Computed values

Compound; Space group; Case; Theory; Remark; Computed energy gap [eV]; measured
MgSiO3 post-perovskite; Cmcm; +1.2% uniaxial strain along [100]; r²SCAN; -; 5.84; unstrained MgSiO3 (enstatite, Pbca): band gap = 8.8 eV (300 K, normal-incidence specular reflectance)
hexagonal Sr3Ni; P6_322; in the unit cell of Sr3Pt; TM; -; 0.00; -
Mn2AlB2 MAB phase; -; uniaxial strain ε = +1% along [001]; HISS; -; 0.00; unstrained Mn2AlB2 (Cmmm): band gap = 0 eV (metallic, no gap)
Sr2RuFeO6; C2/m; +0.5% uniaxial strain along [100]; HSE06; -; 1.48; -
monoclinic Mg2HfZrN4; P2/m; (001)-plane biaxial strain: +2%, cell clamped out of plane; GGA-PBEsol; -; 1.02; -
trigonal MoRuIrO6; P-3m1; P-3m1 site ordering, fraction of unlike pairs = 0%; HSE06; -; 0.00; -
Mn4C; Pm-3m; on the lattice of Mn4N; r²SCAN+rVV10; -; 0.00; -
monoclinic Ru5NiSi6; C2/m; uniaxial strain ε = -2% along [010]; PBEsol+DMFT; -; 0.00; -
rhombohedral CdHg2ZnTe4; R3m; in the unit cell of PbHg2ZnTe4; HSE06; -; 0.00; -
cubic NpZn3; Pm-3m; -; GGA-PBEsol; not the ground state; 0.00; -
monoclinic C2H12F6N6Ti; C2/m; -; GW (G₀W₀@r²SCAN); -; 7.07; -
tetragonal Sr2FeTaO6; P4/mmm; -; WC; -; 0.00; Sr2FeTaO6 (alloy, Pnma): band gap = 2.08 eV (nanostructure, diffuse reflectance)
orthorhombic ZrCrSb; Pnma; uniaxial strain ε = +0.8% along [010]; HSE06; -; 0.00; -
monoclinic InAuAs2; C2/m; (001) biaxial strain, ε = -1.6%; vdW-DF2; -; 0.00; -
tetragonal TlInSe2; I4/mcm; -; GGA-PBEsol; -; 0.40; band gap = 1.22 eV (single crystal, 300 K, indirect)
tetragonal In2GaBAs4; I-42m; -; r²SCAN+SOC; -; 0.19; -